DFT results

We ran DFT (r2SCAN) on Cr2N [P-31m] and found that its volume per atom is 10.3 A^3/atom. Measurements on Cr2N (P-31m) find a volume of 9.97 Å³/atom (diffraction).